{"compound": "CaGaN", "space_group": "#129", "system": "neutral Ga vacancy", "method": "DFT-r2SCAN", "change of the net moment by a vacancy [μB]": 0.00}
{"compound": "Li2NiSi", "space_group": "F-43m", "system": "(111) surface", "method": "BEEF-vdW, on RPBE's structures", "adsorption energy of H by BEEF-vdW [eV]": -0.26, "adsorption energy of CO by BEEF-vdW [eV]": -1.41, "adsorption energy of H less that of CO by BEEF-vdW [eV]": 1.16}
{"compound": "C2N3Zr8", "space_group": "#12", "method": "DFT-r2SCAN", "density [g/cm³]": 6.64, "energy above competing phases [meV/atom]": 97, "cohesive energy [eV/atom]": 6.99, "states at Fermi level [per eV per atom]": 0.48}
{"compound": "InSbS3", "space_group": "Cmc21", "method": "DD-RSH-CAM with spin-orbit coupling", "calculated excess of the least direct gap over the band gap by DD-RSH-CAM [eV]": 0.66}
{"compound": "CdTe4Zn3", "space_group": "#215", "system": "C in an interstitial position", "method": "r2SCAN+rVV10", "volume that one added C atom takes up [Å³]": 5.3, "change of the cell's net moment with one C atom added [μB]": 0.00}
{"compound": "Pb15SbSe16", "space_group": "#229", "method": "r2SCAN+rVV10", "density [g/cm³]": 8.11, "energy above competing phases [meV/atom]": 27, "cohesive energy [eV/atom]": 3.51, "states at Fermi level [per eV per atom]": 0.19}
{"compound": "(110)-oriented CuGaSSe surface", "space_group": "#24", "method": "r2SCAN+rVV10", "semilocal electron affinity [eV]": 4.29, "semilocal ionisation energy [eV]": 5.23}
{"compound": "O6Sr2TeZn", "space_group": "#12", "method": "DFT-HSE06", "calculated band gap [eV]": 3.5, "experimental value": "band gap 4.14 eV (powder, 298 K, diffuse reflectance)"}
{"compound": "YZrCo6", "space_group": "R3m", "method": "DFT-r2SCAN", "magnetic moment [μB per atom]": 1.0}
{"compound": "CuInMgTe3", "space_group": "#8", "method": "DD-RSH-CAM with spin-orbit coupling", "calculated band gap [eV]": 1.6}
{"compound": "Al4CdP4Se", "space_group": "#8", "method": "DFT-HSE06", "calculated band gap [eV]": 2.5}
{"compound": "(210)-oriented InLi2Pt surface", "space_group": "#216", "method": "DFT-r2SCAN", "surface energy [J/m²]": 1.0}
{"compound": "MgHgSe2", "space_group": "I-42d", "system": "(101) surface", "method": "DFT-r2SCAN", "surface energy [J/m²]": 0.4}
{"compound": "Ge2TcSi21O48", "space_group": "P1", "system": "(11-1) surface", "method": "DFT-r2SCAN", "surface energy [J/m²]": 1.3}
{"compound": "delafossite LuAgO2", "space_group": "R-3m", "method": "DFT-HSE06", "calculated least direct gap [eV]": 4.37, "calculated band gap with spin-orbit coupling [eV]": 3.48, "density [g/cm³]": 8.26, "energy above competing phases [meV/atom]": -14}
{"compound": "C2CsN3", "space_group": "#57", "method": "DFT-r2SCAN", "magnetic moment [μB per atom]": 0.0}
{"compound": "(01-12)-oriented As3Se2 surface", "space_group": "#166", "method": "rev-vdW-DF2", "surface energy [J/m²]": 0.2}
{"compound": "Co2CuGeSn", "space_group": "#51", "method": "DFT-PBEsol", "formation energy [eV per atom]": -0.2}
{"compound": "half-Heusler PdSnTi", "method": "r2SCAN+rVV10", "magnetic moment [μB per atom]": 0.0}
{"compound": "ITbTe", "space_group": "#59", "method": "rev-vdW-DF2", "formation energy [eV per atom]": -1.4}
{"compound": "matteuccite (NaHSO4·H2O)", "system": "(010) surface", "method": "r2SCAN+rVV10", "ionization energy [eV]": 7.4}
{"compound": "chalcopyrite BeP2Sn", "system": "Cr substitutional on Sn", "method": "the study of a defect (r2SCAN, against HSE06's band edges)", "defect's formation energy in mid-gap, under the growth that favours it [eV]": 1.49}
{"compound": "GaGeMgN3", "space_group": "#9", "method": "DFT-r2SCAN", "remark": "no self-trapped carrier was found", "hole self-trapping energy [eV]": 0.00}
{"compound": "Ca4O6Pd", "space_group": "#167", "method": "DFT-r2SCAN", "magnetic moment [μB per atom]": 0.0}